When NiSn (Pnma) (uniaxial strain ∥ [001]: -2.25%) is calculated with DFT-PBEsol, the a is 5.932 Å, the b is 3.831 Å, the c-axis length is 5.656 Å, the volumetric mass density is 9.169 g cm⁻³, the mean nearest-neighbor separation is 2.533 Å and the d_min(Sn–first shell) is 2.533 Å.
We ran DFT-PBE on SrMgS2 (R-3m) (uniaxial strain ∥ [11-20]: +2%) and found that its c-axis length is 19.47 Å, its volumetric mass density is 3.216 g cm⁻³, its mean nearest-neighbor separation is 2.739 Å, its d_min(Mg–first shell) is 2.668 Å, its maximum distance from Mg to its first-shell neighbors is 2.736 Å and its average lateral strain is -0.536 %.
When Cd3SeTe2 (P3m1) is calculated with Stillinger-Weber (force field), the bulk modulus B0 is 46 GPa.
When TiZr2VSi4 (Pmm2) is calculated with vdW-DF-cx, the calculated Eg is 0.00 eV.
Experimentally, Mg0.25Zn0.75O (alloy, wurtzite, P63mc) has a band gap of 3.8 eV (film, 300 K, optical absorption). When ordered Mg0.25Zn0.75O (P3m1) (+0.8% (0001) biaxial strain) is calculated with HSE06@PBE, the calculated direct gap Eg,dir is 2.989 eV.
When CsTe2O6 (R-3m) is measured, the volume is 15.55 Å³/atom (298 K, diffraction). We ran MACE-MPA-0 (machine-learned potential) on CsTe2O6 (R-3m) (remark: doubtful) and found that its mean atomic volume is 16.4 Å^3/atom.
When MnFePtNi (Pmmm) (uniaxial strain ∥ [100]: +0.8%) is calculated with DFT-PBE, the mean atomic volume is 13.1 Å^3/atom.
Experimentally, unstrained Ag2V3S6Te (P-62m) has a volume of 17.74 Å³/atom (293 K, diffraction). When Ag2V3S6Te (P-62m) (uniaxial strain ∥ [1-100]: -1.2%) is calculated with PET-OMat-S (machine-learned potential), the mean atomic volume is 17.9 Å^3/atom.
We ran DFT-PBEsol on HfW2Ge3Si3 (I4mm) (at the lattice parameters of VW2Ge3Si3) and found that its near-Fermi-level density of states (DOS, window half-width ≈ 0.2 eV) is 0.195 states/eV per atom.
When ordered Sn0.75Ge0.25Te (R3m) (under uniaxial strain of -3.6% in the [11-20] direction, other dimensions fixed) is calculated with DFT-PBEsol, the mean nearest-neighbor separation is 2.937 Å, the d_min(Ge–first shell) is 2.852 Å and the maximum distance from Ge to its first-shell neighbors is 2.863 Å.
When InGaS3 (Cm) is calculated with DFT (LDA), the hole effective mass (harmonic mean over directions) is 0.881 m₀.
We ran GFN1-xTB (tight binding) on ordered Sn0.625Si0.375 (P3m1) and found that its elastic modulus C44 is 15.82 GPa, its VRH Poisson's ratio is 0.346, its estimated Vickers hardness (empirical correlation) is 2.659 GPa, its aggregate compressional wave velocity VP is 3.939 km/s, its polycrystalline shear wave velocity is 1.909 km/s and its Debye temperature from elastic wave velocities is 207.6 K.